Simulation summary

When the (11-20) TlAlSSe surface (space group R3m, #160) (7.3 Å film) is calculated with LDA, the E_vac − E_CBM is 4.70 eV.
When the (010) β-WP2 surface (22.4 Å film) is calculated with GGA-PBEsol (remark: doubtful: it includes the strain energy of another functional's geometry), the surface energy γ is 1.70 J m⁻².
When the (10-10) ZrV2N3 surface (space group P-3m1, #164) (7.8 Å film) is calculated with vdW-DF2 (remark: doubtful: it includes the strain energy of another functional's geometry), the surface energy γ is 1.66 J m⁻².
When monoclinic In2Ge2O7 is calculated with LDA (remark: doubtful: it includes the strain energy of another functional's geometry), the formation enthalpy is -1.85 eV/atom.
Experimentally, GaN (P63mc) has an electron affinity of 4.1 eV (n-type). When the (110) cubic GaN surface (11.3 Å film) is calculated with WC, the E_vac − E_CBM is 4.36 eV.
When the (11-20) AgAlS2 surface (space group P3m1, #156) (8.7 Å film) is calculated with r²SCAN (remark: doubtful: it includes the strain energy of another functional's geometry), the surface energy γ is 0.43 J m⁻².
We ran GGA-PBE on the (100) TiVO4 surface (space group Cmmm, #65) (9.7 Å film) (remark: doubtful: it includes the strain energy of another functional's geometry) and found that its surface energy γ is 0.64 J m⁻².
When Pd_i (q = 0) in face-centered cubic Pd (27-atom cell) is calculated with RPBE (remark: doubtful), the electronic density of states near the Fermi level (within about 0.4 eV) is 1.513 states/eV per atom.
We ran PBE0@PBE on a sheet of SnPtS2Se2 (space group P2/m) (2 layers) and found that its ionization potential (IP) is 6.48 eV.
We ran HSE on a sheet of WMoS2Te2 (space group Cm) (1 layer) (remark: doubtful) and found that its E_vac − E_CBM is 3.06 eV.
We ran GGA-PBEsol on V_Ta (q = 0) (next to 4 Nb and 4 Ta) in Ta3Nb (space group Fm-3m, #225) (32-atom cell) and found that its average outward movement of the atoms coordinating the defect site is -0.154 angstrom and its greatest distance moved by any host atom is 0.159 angstrom.
Experiment gives SrTiO3 (cubic perovskite, Pm-3m) an ionisation energy of 7.5 eV ((001) face, photoelectron spectroscopy). When the (100) antiferrodistortive SrTiO3 surface (11.0 Å film) is calculated with LDA, the ionization potential (IP) is 6.62 eV.